Crystal  Space group  System  Theory  Remark  Result  lab value
Li3LaGdNb19O32  P1  -  r2SCAN meta-GGA  the magnetic order is undecided  magnetic moment 0.12 μ_B/atom  -
Mg2Ir2Zn  Immm  -  r2SCAN meta-GGA  -  modulus of elasticity in shear 44 GPa; Young's modulus E 118 GPa  -
(210) FeB-type HfSi surface  Pnma  -  r2SCAN meta-GGA  -  workfunction 4.15 eV  -
Zr2In5Te2  I4/mmm  -  r²SCAN+rVV10  -  calculated density 7.50 g cm⁻³; formation energy ΔEcp relative to the most competing phases 62 meV per atom; cohesive energy 3.79 eV atom⁻¹; density of states at the Fermi level 0.21 per eV per atom  -
SrCa2Sn2O7  Cmc21  -  r²SCAN+rVV10  -  volume per atom 13.3 Å^3/atom  -
SnS2  Fd-3m  -  HSE06 hybrid DFT  -  computed min. direct gap 2.17 eV  SnS2 (CdI2 type (C6), P-3m1): smallest direct gap = 2.88 eV (direct transition, optical absorption)
Tl2CaCdF6  Pmma  -  a hybrid's calculation of manganese's light (HSE06 ΔSCF on r²SCAN+U's structure, scaled to measurement)  -  Eem(Mn²⁺) 2.26 eV  -
LiAl5O2N4  Pmc21  -  r2SCAN meta-GGA  -  calculated density 3.10 g cm⁻³; formation energy ΔEcp relative to the most competing phases 12 meV per atom; cohesive energy 5.76 eV atom⁻¹  -
Ir2As2TeSe  P21  -  r²SCAN+rVV10  -  modulus of elasticity in shear 105 GPa; Young's modulus E 260 GPa  -
KSc20As16Te8  P-3m1  -  r2SCAN meta-GGA  -  Wulff-averaged surface energy 0.25 J/m^2; area fraction of the dominant facet family in the Wulff shape 70 %; flatness of the Wulff construction 5.48; elongation of the Wulff polyhedron 1; sphericity Ψ of the equilibrium particle shape 0.57; formation energy of a 5 nm nanoparticle -1.390 eV atom⁻¹  -
SrTa19Ru10  P4/mmm  -  r2SCAN meta-GGA  the magnetic order is undecided  magnetic moment 0.02 μ_B/atom  -
Mo5SiAs2  I4/mcm  -  r2SCAN meta-GGA  -  formation energy -0.16 eV atom⁻¹  -
Ti4SiC3 MAX phase  -  -  r2SCAN meta-GGA  -  modulus of elasticity in shear 161 GPa; Young's modulus E 384 GPa  -
(0001) V3Re4N6 surface  P-6m2  -  GGA-PBEsol  -  workfunction 6.59 eV  -
NaPtRhO4  P2/m  no spin  r2SCAN meta-GGA  -  volume per atom 12.6 Å^3/atom  -
Zr4Ni3Ge  Pmm2  -  GGA-PBEsol  -  modulus of elasticity in shear 41 GPa; Young's modulus E 113 GPa  -
Hf3Pt3In2Sb  Imm2  neutral In vacancy, In-rich  r2SCAN meta-GGA  -  E_form 3.01 eV  -
Pb2AcIClF5  C2  -  r²SCAN+rVV10  -  computed electronic band gap 3.40 eV  -
CsInW2O8  P-3m1  -  r2SCAN meta-GGA  -  magnetic moment 0.00 μ_B/atom  -
W3C2  P31m  -  r2SCAN meta-GGA  -  volume per atom 11.7 Å^3/atom  -
Mg15BeSn16P32  P-4  -  r²SCANh  -  computed electronic band gap 2.25 eV  -
K6Pt2Au(HSO3)(SO3)3Cl4  P1  -  r2SCAN meta-GGA  -  volume per atom 18.9 Å^3/atom  -
ZnAlON  Pmn21  -  r2SCAN meta-GGA  -  modulus of elasticity in shear 72 GPa; Young's modulus E 188 GPa  -
Co8UO4(SO4)7  Cmm2  -  r²SCAN+U  -  modulus of elasticity in shear 32 GPa; Young's modulus E 85 GPa  -